First-principles data

| compound | space group | method | remark | highest-frequency Γ mode without LO–TO splitting [cm^-1] | experiment |
|---|---|---|---|---|---|
| W2Zn2SrBa3O12 | R3m | r²SCAN | without LO-TO splitting | 828 | - |
| Sn5Rb6I6F10 | C2/m | r²SCAN+rVV10 | without LO-TO splitting | 462 | - |
| Hf2Pd2InSb | I-42d | r²SCAN | without LO-TO splitting | 196 | - |
| In2Mn3Cl8 | C2/m | r²SCAN+U+rVV10 | without LO-TO splitting | 248 | - |
| TaON | I41md | r²SCAN | without LO-TO splitting | 793 | TaON (P21/c): highest zone-centre phonon = 835 cm⁻¹ (powder, Raman at ambient conditions) |
| CrSi | P213 | r²SCAN | without LO-TO splitting | 456 | - |
| anorpiment (As2S3) | P-1 | r²SCAN+rVV10 | without LO-TO splitting | 391 | - |
| chalcopyrite SnBeP2 | - | r²SCAN | without LO-TO splitting | 569 | - |
| CsSiB3O7 | Pna21 | r²SCAN | without LO-TO splitting | 1522 | - |
| Mn(N2H4)(SO4) | Pccn | r²SCAN | without LO-TO splitting | 3496 | - |
| PtNiCaO4 | Imma | r²SCAN+U | without LO-TO splitting | 648 | - |
| CoNiMgF6 | P-31c | r²SCAN+U | without LO-TO splitting | 545 | - |